Computed values

With PET-OMAD-S (machine-learned potential), we obtain for BaSrAsI (R3m) a ΔEf of -1.51 eV atom⁻¹.

With PBE+D2, we obtain for YSc2GaN4 (R3m) (remark: doubtful: it includes the strain energy of another functional's geometry) a ΔEf of -1.45 eV atom⁻¹.

With AM05, we obtain for La2NiZnSb4 (P-4m2) (remark: doubtful: it includes the strain energy of another functional's geometry) a ΔEf of -0.74 eV atom⁻¹.

Measurements on Si3N4 (P63/m) find a formation enthalpy of -828 kJ/mol (powder, 298.15 K, fluorine combustion calorimetry). Calculations on beta-Si3N4 (relaxed from P63/m) with DFT (PBEsol) yield a ΔEf of -1.26 eV atom⁻¹.

With rSCAN, we obtain for BiNbO4 (Cmmm) (remark: doubtful: it includes the strain energy of another functional's geometry) a ΔEf of -2.10 eV atom⁻¹.

With rev-vdW-DF2, we obtain for NbSTe (P63mc) (remark: doubtful: it includes the strain energy of another functional's geometry) a ΔEf of -0.77 eV atom⁻¹.

Calculations on Sn3Ge3P5N3 (P-6) with vdW-DF (remark: doubtful: it includes the strain energy of another functional's geometry) yield a ΔEf of 0.48 eV atom⁻¹.

With DFT-LDA, we obtain for AgCuMn2P2 (Pmm2) (remark: doubtful: it includes the strain energy of another functional's geometry) a ΔEf of -0.02 eV atom⁻¹.

Calculations on ordered AlSb0.5As0.5 (R3m) with MS2 (remark: doubtful: it includes the strain energy of another functional's geometry) yield a ΔEf of -0.37 eV atom⁻¹.

Calculations on AlB5Sb6 (P-6m2) with r²SCAN+rVV10 (remark: doubtful: it includes the strain energy of another functional's geometry) yield a ΔEf of 0.96 eV atom⁻¹.

With DFT (PBEsol), we obtain for Mg2HgZnTe4 (Cm) a ΔEf of -0.53 eV atom⁻¹.

With PBE+D3, we obtain for SnGe3Si2N8 (Pm) (remark: doubtful: it includes the strain energy of another functional's geometry) a ΔEf of -0.36 eV atom⁻¹.

With PET-OMat-S (machine-learned potential), we obtain for Pb2HgSe3 (Immm) a ΔEf of -0.37 eV atom⁻¹.

Calculations on Sr2ZrTiO6 (I4/m) with DFT (r2SCAN) (remark: doubtful: it includes the strain energy of another functional's geometry) yield a ΔEf of -3.55 eV atom⁻¹.

As measured, VB2 (P6/mmm) has a formation enthalpy of -203.76 kJ/mol, or -0.70394 eV/atom (298 K). Calculations on AlB2-type VB2 (P6/mmm) with RPBE (remark: doubtful: it includes the strain energy of another functional's geometry) yield a ΔEf of -0.69 eV atom⁻¹.

With MACE-MPA-0 (machine-learned potential), we obtain for SrAl2PbO6 (Imm2) a ΔEf of -2.44 eV atom⁻¹.

With DFT (PBE), we obtain for Pt2PdNiGe4 (Pm) a ΔEf of -0.43 eV atom⁻¹.

With r²SCAN+rVV10, we obtain for Ge2SbGaTe5 (P3m1) (remark: doubtful: it includes the strain energy of another functional's geometry) a ΔEf of -0.10 eV atom⁻¹.

With DFT (PBE), we obtain for Sc2Zr2Ni4Si7 (I4/mmm) a ΔEf of -0.77 eV atom⁻¹.

With DFT (r2SCAN), we obtain for ThIrCd (P-62m) a ΔEf of -0.67 eV atom⁻¹.

Calculations on Ga8P2As3Sb3 (P3m1) with PBEsol+D3(BJ) (remark: doubtful: it includes the strain energy of another functional's geometry) yield a ΔEf of -0.13 eV atom⁻¹.

Calculations on Sr2MnVO6 (P4/mmm) with DFT (PBEsol) (remark: doubtful: it includes the strain energy of another functional's geometry) yield a ΔEf of -2.64 eV atom⁻¹.

Calculations on PtPdSi (I-4m2) with DFT (PBEsol) yield a ΔEf of -0.70 eV atom⁻¹.

With DFT (PBE), we obtain for Ca2Sn (P63/mmc) a ΔEf of -0.69 eV atom⁻¹.